DFT results

compound & symmetry & case & method & remark & result & experiment \\
\hline
SnSe2 & Fd-3m & - & r²SCAN+rVV10 and r²SCAN & - & centre wavenumber of the strongest Raman band 191 cm⁻¹; % of total integrated Raman intensity in the dominant peak 95; Raman efficiency (strongest line) 9800 ×10⁻⁹ per cm per sr; Raman efficiency (total) 10000 ×10⁻⁹ per cm per sr; average electronic contribution to the dielectric constant 8.39 & SnSe2 (P-3m1): electronic permittivity = 9.4 (along c) \\
PdBa$_2$O$_3$ & Immm & n-type carriers & r²SCAN + spin-orbit coupling & The undoped crystal's own electrons and holes change the coefficient by 10 μV/K or more up to 10¹⁸ per cm³ at 300 K, up to 10¹⁹ at 600 K and up to 10²⁰ at 900 K, and the second set's often at heavier doping and lower temperature too. Those values hang on the gap, and on giving electrons and holes the same relaxation time. r2SCAN usually makes a gap too narrow. HSE06 gives these bands a gap of 1.70 eV & thermopower at 900 K for a doping level of 1e+18 cm⁻³ -201 μV K⁻¹; thermopower at 900 K for a doping level of 1e+19 cm⁻³ -211 μV K⁻¹; thermopower at 900 K for a doping level of 1e+20 cm⁻³ -242 μV K⁻¹; thermopower at 900 K for a doping level of 1e+21 cm⁻³ -113 μV K⁻¹ & - \\
In$_4$SeS$_3$ & Pmn2$_1$ & free holes & HSE06 + spin-orbit coupling & - & thermopower at 600 K for a doping level of 1e+18 cm⁻³ 708 μV K⁻¹; thermopower at 600 K for a doping level of 1e+19 cm⁻³ 509 μV K⁻¹; thermopower at 600 K for a doping level of 1e+20 cm⁻³ 313 μV K⁻¹; thermopower at 600 K for a doping level of 1e+21 cm⁻³ 126 μV K⁻¹ & - \\
lithium copper pyrophosphate (Li$_2$CuP$_2$O$_7$) & C2/c & - & r2SCAN & - & one-dimensional r.m.s. amplitude of vibration of lithium atoms at 298 K 0.115 angstrom; one-dimensional r.m.s. amplitude of vibration of copper atoms at 298 K 0.101 angstrom; one-dimensional r.m.s. amplitude of vibration of phosphorus atoms at 298 K 0.083 angstrom; one-dimensional r.m.s. amplitude of vibration of oxygen atoms at 298 K 0.112 angstrom & - \\
Ni$_3$Li$_2$AsO$_8$ & R-3 & - & r²SCAN+U & - & one-dimensional r.m.s. amplitude of vibration of lithium atoms at 298 K 0.098 angstrom; one-dimensional r.m.s. amplitude of vibration of nickel atoms at 298 K 0.058 angstrom; one-dimensional r.m.s. amplitude of vibration of arsenic atoms at 298 K 0.056 angstrom; one-dimensional r.m.s. amplitude of vibration of oxygen atoms at 298 K 0.069 angstrom & - \\
SrMg3Si2 & C2/m & at 300 K & r2SCAN & - & phonon frequency below which 50% of the heat is carried 50 cm⁻¹; phonon frequency below which 90% of the heat is carried 157 cm⁻¹ & - \\
VCu$_3$Te$_2$Se$_2$ & Cmm2 & - & r2SCAN & - & cell volume per atom 23.7 A^3/atom & - \\
Pd$_3$Cs$_2$Se$_4$ & Fmmm & - & r²SCAN and r²SCAN+rVV10 & - & ε$_s$ 9.2 & Pd3Cs2Se4 (monoclinic, Cs2Pd3S4 type, C2/m): static permittivity = 8 (approximate value) \\